Computed values

With MS-B86bl, we obtain for RbKSe (space group P4_2/mmc) a formation enthalpy of -1.1 eV atom⁻¹.
With WC, we obtain for scheelite ScVO4 a calculated Eg (direct) of 2.322 eV. Measurements on ScVO4 (I41/amd) find an optical gap of 3.49 eV (77 K, lowest band of the luminescence excitation spectrum).
Calculations on CaPtPb2O6 (space group Cmmm) with HSE06 hybrid DFT (remark: without LO-TO splitting) yield a highest optical phonon frequency at Γ of 654 cm⁻¹.
Calculations on rhombohedral As2Te3 (-0.8% biaxial strain in the (0001) plane) with r2SCAN+D3(BJ) yield a lowest optical phonon frequency at Γ (imaginary shown as negative) of 30.98 cm⁻¹.
With DFT-LDA, we obtain for SrCaAg2Cu2Si4 (space group C222) a DOS near EF (about ±0.2 eV) of 0.302 states/eV per atom.
With DFT (PBEsol), we obtain for Nb2IrPt5 (space group I4/mmm) a mean atomic volume of 15 A^3/atom.
Calculations on TaTiVSi6 (space group Fmm2) with PET-OMAD-S (machine-learned potential) (remark: without LO-TO splitting) yield a highest optical phonon frequency at Γ of 360 cm⁻¹.
With r2SCAN meta-GGA, we obtain for Ni5Ge (space group Cmmm) a D_calc of 9.314 g/cm3, an average distance from each atom to its closest neighbor of 2.467 Å, a lattice constant a of 3.557 Å, a lattice parameter b of 10.43 Å, a c lattice constant of 3.517 Å and an average distance from the Ge site to its 12 nearest neighbors of 2.491 Å.
Calculations on BiSAt (space group P2_1/m) (+3% uniaxial strain along [100]) with PBE0 yield a calculated E_gap of 2.6 eV.
With r2SCAN+D3(BJ)+SOC, we obtain for ZrSn2 (space group I4/mcm) a DOS near EF (about ±0.2 eV) of 0.399 states/eV per atom.
Calculations on BaSc2S2Se2 (space group Cccm) with r2SCAN meta-GGA yield a lowest optical phonon frequency at Γ (imaginary shown as negative) of 12.55 cm⁻¹, a direction-averaged optical dielectric constant of 4.868 and a n∞ (orientational average) of 2.206.
With DFT (PBEsol), we obtain for TiNiAl2 (space group Cmcm) (on the lattice of ScNiAl2) an electron-phonon coupling constant λ of 0.576 and an electronic MFP λe (T = 300 K) of 3.040 nm.